Simulation summary

TlInClBr (P4mm); DFT (LDA); volume 26.9 Å³ per atom
HgSO₄ (Pmn2₁); DFT (LDA); volume 12.3 Å³ per atom; vs experiment: volume = 12.65 Å³/atom (diffraction)
SnPbGe2 (Pm); DFT-PBEsol; volume 29.8 Å³ per atom
AgAu4In5 (Pm); PET-MAD-S 1.6 (machine-learned potential); volume 22.1 Å³ per atom
GeBiSbTe4 (R3m); rev-vdW-DF2; volume 31.8 Å³ per atom
Fe₂CoNi (Pmmm); MEAM (force field) (remark: doubtful: it relaxed to a cell whose proportions differ from the given one's by over 8%); volume 11.5 Å³ per atom
V₃CN₂ (P3̄m1); PET-OMat-S (machine-learned potential); volume 8.9 Å³ per atom
NbV5Sn2 (P-4m2); DFT-PBE; volume 15.9 Å³ per atom
KInTe₂ (I4/mcm); DFT-PBE; volume 36.4 Å³ per atom; vs experiment: volume = 33.78 Å³/atom (296 K, diffraction)
CoAuSi₂ (Pmc2₁); DFT-PBE; volume 14.4 Å³ per atom
δ-TiH2 (Fm-3m); MACE-MPA-0 (machine-learned potential); volume 7.1 Å³ per atom; vs experiment: volume = 7.42 Å³/atom (diffraction)
BiSeI (Pnma); MACE-MPA-0 (machine-learned potential); volume 38.3 Å³ per atom; vs experiment: volume = 32.34 Å³/atom (293 K, diffraction)
4H-ZnS (P6₃mc); PET-MAD-S 1.6+D3(BJ) (machine-learned potential); volume 19.3 Å³ per atom; vs experiment: volume = 19.81 Å³/atom (4-layer polytype, diffraction)
Sc₂O₃ (R3̄c); r²SCAN+rVV10; volume 11.7 Å³ per atom; vs experiment: Sc2O3 (Ia-3): volume = 11.92 Å³/atom (diffraction)
NaLiCoAlO₄ (Cm); DFT-PBEsol; volume 8.8 Å³ per atom
ordered WS₁.₅Te₀.₅ (Pmc2₁); PBE+D3(BJ); volume 19.2 Å³ per atom
ordered InSb₀.₂₅As₀.₇₅ (P4̄3m); RPBE+D3; volume 31.0 Å³ per atom
InBN2 (Cm); MACE-MPA-0 (machine-learned potential); volume 12.3 Å³ per atom
MgV₂O₆ (C2/m); DFT-PBEsol; volume 13.2 Å³ per atom; vs experiment: volume = 11.28 Å³/atom (diffraction)
rock salt NbC; DFT-PBE; volume 11.4 Å³ per atom; vs experiment: volume = 11.16 Å³/atom (diffraction)
Pd7Ga3 (C2/m); MACE-MPA-0 (machine-learned potential); volume 15.1 Å³ per atom
BaSr₃H₆N₂Se₁₂ (P6̄); DFT-r2SCAN; volume 22.7 Å³ per atom
Al₆P₂SbAs₃ (Cm); DFT-PBE; volume 23.6 Å³ per atom
Cs8Mg4SbAs3I4 (P1); PET-OMAD-S (machine-learned potential); volume 42.8 Å³ per atom